DFT results

With PBE, we obtain for NbP (P-6m2) a ρλ figure of merit for c-axis transport of 32.89 10⁻¹⁶ Ω m².
Calculations on Fe3Co2Ni (P-3m1) with vdW-DF2 yield a net magnetization of 2.08 μ_B/atom.
With HSE06@PBE, we obtain for WMoS2Se2 (Pm) (+3% isotropic strain within the (001) plane) a computed energy band gap of 0.91 eV. Measurements on WMoS2Se2 (alloy, P63/mmc) find an optical gap of 1.74 eV (nanostructure, UV-Vis absorbance).
Calculations on CoPt4Pd3Si8 (Pm) (ε_[100] = +2.4%, uniaxial) with LDA yield an electronic DOS in a window of about ±0.4 eV centered on the Fermi energy of 0.262 states/eV per atom.